First-principles data

AlB2-type VB2 (P6/mmm) was studied in DFT (LDA), where its density of states N(E) averaged over approximately E_F ± 0.4 eV equals 0.366 states/eV per atom.

Within DFT-PBE, cubic Al4 Ir1 Rh3 (Im-3m, #229) is found to have a density of states N(E) averaged over approximately E_F ± 0.4 eV of 0.294 states/eV per atom and an excess enthalpy over a mechanical mixture of Pm-3m IrAl and Pm-3m RhAl of -1.908 meV per atom.

NbMo (P4/mmm) (3 + 3 superlattice) was studied in DFT-PBEsol, where its density of states N(E) averaged over approximately E_F ± 0.4 eV equals 0.649 states/eV per atom, its arithmetic mean of the Voigt and Reuss shear moduli equals 84.42 GPa, its Young's modulus E in the Hill approximation equals 225.5 GPa, its free-carrier plasma energy averaged over all directions equals 7.402 eV, its ħω_p,ab equals 7.706 eV and its c-axis Drude plasma frequency equals 6.753 eV.

Within DFT-PBEsol, tetragonal Cu1 Ir1 (P4/mmm, #123) is found to have a density of states N(E) averaged over approximately E_F ± 0.4 eV of 1.343 states/eV per atom, an arithmetic mean of the Voigt and Reuss shear moduli of 82.95 GPa, a Young's modulus E in the Hill approximation of 224.9 GPa, a maximum zone-centre vibrational frequency of the computational cell of 254.3 1/cm, a ΔE_mix vs. Fm-3m Ir and Fm-3m Cu of 283.3 meV per atom and a Poisson's ratio (Voigt–Reuss–Hill average) of 0.356.

rhombohedral B6 Mg2 Y1 (R-3m, #166) was studied in DFT-PBEsol, where its density of states N(E) averaged over approximately E_F ± 0.4 eV equals 0.226 states/eV per atom, its arithmetic mean of the Voigt and Reuss shear moduli equals 130.2 GPa, its Young's modulus E in the Hill approximation equals 306.4 GPa, its maximum zone-centre vibrational frequency of the computational cell equals 746.1 1/cm, its excess enthalpy over a mechanical mixture of P6/mmm YB2 and P6/mmm MgB2 equals 24.04 meV per atom and its Poisson's ratio (Voigt–Reuss–Hill average) equals 0.177.

Within DFT-r2SCAN, LaZn (R-3m) is found to have a density of states N(E) averaged over approximately E_F ± 0.4 eV of 0.935 states/eV per atom.

Within DFT-PBEsol, cubic C4 Ti1 Zr3 (Pm-3m, #221) is found to have a density of states N(E) averaged over approximately E_F ± 0.4 eV of 0.169 states/eV per atom, an arithmetic mean of the Voigt and Reuss shear moduli of 169.7 GPa, a Young's modulus E in the Hill approximation of 411.4 GPa, a maximum zone-centre vibrational frequency of the computational cell of 570.6 1/cm, an excess enthalpy over a mechanical mixture of Fm-3m ZrC and Fm-3m TiC of 68.93 meV per atom and a Poisson's ratio (Voigt–Reuss–Hill average) of 0.212.

tetragonal Al2 Co1 Ru1 (P4/mmm, #123) (superlattice with a 1 + 1 repeat) was studied in DFT-PBE, where its density of states N(E) averaged over approximately E_F ± 0.4 eV equals 0.564 states/eV per atom.

Within DFT-r2SCAN, tetragonal Ba1 Sr1 (P4/mmm, #123) is found to have a density of states N(E) averaged over approximately E_F ± 0.4 eV of 1.492 states/eV per atom and a ΔE_mix vs. Fm-3m Sr and Fm-3m Ba of -0.570 meV per atom.

LuN (Fm-3m) was studied in DFT-PBE, where its density of states N(E) averaged over approximately E_F ± 0.4 eV equals 0.039 states/eV per atom.

Within DFT (LDA), Rh (Fm-3m) is found to have a density of states N(E) averaged over approximately E_F ± 0.4 eV of 1.394 states/eV per atom.

Within DFT-PBEsol, cubic Au1 Cu6 Pd1 (Fm-3m, #225) is found to have a density of states N(E) averaged over approximately E_F ± 0.4 eV of 0.267 states/eV per atom, an arithmetic mean of the Voigt and Reuss shear moduli of 65.38 GPa, a Young's modulus E in the Hill approximation of 174.3 GPa, a maximum zone-centre vibrational frequency of the computational cell of 250.9 1/cm, an excess enthalpy over a mechanical mixture of Pm-3m AuCu3 and Pm-3m PdCu3 of -6.321 meV per atom and a Poisson's ratio (Voigt–Reuss–Hill average) of 0.333.

rocksalt ZrN was studied in DFT (LDA), where its density of states N(E) averaged over approximately E_F ± 0.4 eV equals 0.324 states/eV per atom.

Within DFT-PBE, Na3Li (Fm-3m) is found to have a density of states N(E) averaged over approximately E_F ± 0.4 eV of 0.470 states/eV per atom, an arithmetic mean of the Voigt and Reuss shear moduli of 3.21 GPa, a Young's modulus E in the Hill approximation of 8.66 GPa, a maximum zone-centre vibrational frequency of the computational cell of 185.5 1/cm, a ΔE_mix vs. Im-3m Li and Im-3m Na of 36.66 meV per atom and a Poisson's ratio (Voigt–Reuss–Hill average) of 0.348.

Within DFT (LDA), orthorhombic La1 Ru2 Si2 (Fmmm, #69) is found to have a density of states N(E) averaged over approximately E_F ± 0.4 eV of 0.473 states/eV per atom.

Within MS2, AlB2-type TiB2 is found to have a density of states N(E) averaged over approximately E_F ± 0.4 eV of 0.128 states/eV per atom.

Within SCAN, HfScN2 (P4/mmm) is found to have a density of states N(E) averaged over approximately E_F ± 0.4 eV of 0.192 states/eV per atom.

TaTiAl2 (P4/mmm) (1 + 1 superlattice) was studied in DFT-PBE, where its density of states N(E) averaged over approximately E_F ± 0.4 eV equals 0.672 states/eV per atom.

Within DFT-PBEsol, hexagonal Ca1 Ga2 (P6_3/mmc, #194) is found to have a density of states N(E) averaged over approximately E_F ± 0.4 eV of 0.154 states/eV per atom.

cubic Ag3 Pt1 (Pm-3m, #221) was studied in DFT-PBEsol, where its density of states N(E) averaged over approximately E_F ± 0.4 eV equals 0.306 states/eV per atom, its Young's modulus E in the Hill approximation equals 118.8 GPa, its maximum zone-centre vibrational frequency of the computational cell equals 187.6 1/cm and its ΔE_mix vs. Fm-3m Pt and Fm-3m Ag equals 15.89 meV per atom.

Within DFT-PBE, tetragonal Mo1 Ta1 (P4/nmm, #129) (superlattice with a 2 + 2 repeat) is found to have a density of states N(E) averaged over approximately E_F ± 0.4 eV of 0.656 states/eV per atom.

Within DFT-r2SCAN, Ni3Sn-type Mg3Cd (remark: doubtful: the k-mesh, or the interpolation on it, may be too coarse) is found to have a density of states N(E) averaged over approximately E_F ± 0.4 eV of 0.287 states/eV per atom.

AlB2-type ZrB2 (P6/mmm) was studied in DFT-PBE, where its density of states N(E) averaged over approximately E_F ± 0.4 eV equals 0.091 states/eV per atom.

Within DFT-PBEsol, rocksalt HfN (Fm-3m, #225) is found to have a density of states N(E) averaged over approximately E_F ± 0.4 eV of 0.301 states/eV per atom, an arithmetic mean of the Voigt and Reuss shear moduli of 169.9 GPa, a Young's modulus E in the Hill approximation of 427.4 GPa, an elastic stiffness constant C11 of 648.1 GPa, an elastic stiffness constant C12 of 116.4 GPa and an elastic stiffness constant C44 of 125.0 GPa. Measurements on it find a shear modulus of 202 GPa (cubic), a Young's modulus of 420 GPa (ceramic, 298 K, 5% porosity), a C11 of 679 GPa (rock salt), a C12 of 119 GPa (295 K, neutron scattering) and a C44 of 150 GPa (rock salt).

rocksalt TiC (Fm-3m, #225) was studied in DFT-PBE, where its density of states N(E) averaged over approximately E_F ± 0.4 eV equals 0.157 states/eV per atom.

Within DFT-PBE, rocksalt LaS is found to have a density of states N(E) averaged over approximately E_F ± 0.4 eV of 0.550 states/eV per atom.

tetragonal Ag1 Pt1 (P4/mmm, #123) was studied in revTPSS (remark: doubtful), where its density of states N(E) averaged over approximately E_F ± 0.4 eV equals 0.630 states/eV per atom.

B2 IrAl was studied in DFT-PBEsol (remark: doubtful), where its density of states N(E) averaged over approximately E_F ± 0.4 eV equals 0.257 states/eV per atom.

Within DFT-r2SCAN, AuSb2 (Pa-3) is found to have a density of states N(E) averaged over approximately E_F ± 0.4 eV of 0.394 states/eV per atom.

Within DFT-PBEsol, rhombohedral Ga1 Ru1 (R-3m, #166) is found to have a density of states N(E) averaged over approximately E_F ± 0.4 eV of 0.779 states/eV per atom, an arithmetic mean of the Voigt and Reuss shear moduli of 103.0 GPa, a Young's modulus E in the Hill approximation of 268.7 GPa, an elastic stiffness constant C11 of 381.1 GPa, an elastic stiffness constant C12 of 161.5 GPa and an elastic stiffness constant C13 of 145.8 GPa.

Within rev-vdW-DF2, cubic C4 Hf3 Zr1 (Pm-3m, #221) is found to have a density of states N(E) averaged over approximately E_F ± 0.4 eV of 0.143 states/eV per atom.

Within DFT-PBEsol, BaHg (R-3m) is found to have a density of states N(E) averaged over approximately E_F ± 0.4 eV of 0.750 states/eV per atom, an arithmetic mean of the Voigt and Reuss shear moduli of 16.05 GPa, a Young's modulus E in the Hill approximation of 40.65 GPa, a maximum zone-centre vibrational frequency of the computational cell of 80.85 1/cm, a Poisson's ratio (Voigt–Reuss–Hill average) of 0.267 and a polycrystalline longitudinal elastic wave velocity v_l of 2.478 km/s.